First-principles data

Sr2SnTiO6 (Amm2) by PBE => density 5.524 g/cm³, mean distance to the nearest neighbour 2.099 Å, lattice constant a 7.997 Å, lattice constant b 5.721 Å, lattice constant c 5.754 Å, mean distance from the Sn site to its 6 nearest neighbours 2.042 Å
BaSrHfSnO6 (F-43m, no. 216) by PBE (remark: doubtful) => hole mass (harmonic mean over directions) 1.201 m_e
cadmoselite (cadmium(II) selenide) by PBE => volume 30 Å³ per atom [measured: volume 28.05 Å³/atom (diffraction)]
Ag3In3Bi2 (Pm) by r²SCAN => calculated band gap 0.0 eV
CsCl-type HfRu by MS2 => formation energy -0.8 eV per atom [measured: formation enthalpy -183.6 kJ/mol (calorimetry)]
Ti3C2Ta (P63/mmc) by PET-OMat-S (machine-learned potential) => elastic constant C44 33.97 GPa, Poisson's ratio (Hill average) 0.349, longitudinal speed of sound in a polycrystal 5.774 km/s, transverse speed of sound in a polycrystal 2.784 km/s, elastic Debye temperature 395.9 K
Y3Sc4InN8 (Pm, no. 6) by MACE-MPA-0 (machine-learned potential) => shear modulus (Hill average) 127.4 GPa, Young's modulus (Hill average) 308.2 GPa, Poisson's ratio (Hill average) 0.210, longitudinal speed of sound in a polycrystal 8.014 km/s, transverse speed of sound in a polycrystal 4.857 km/s, elastic Debye temperature 680.6 K
Ag12Sn3Sb (Pmm2, no. 25) by PET-OMat-S (machine-learned potential) => lowest optical phonon at the zone centre (negative if imaginary) 23.61 cm⁻¹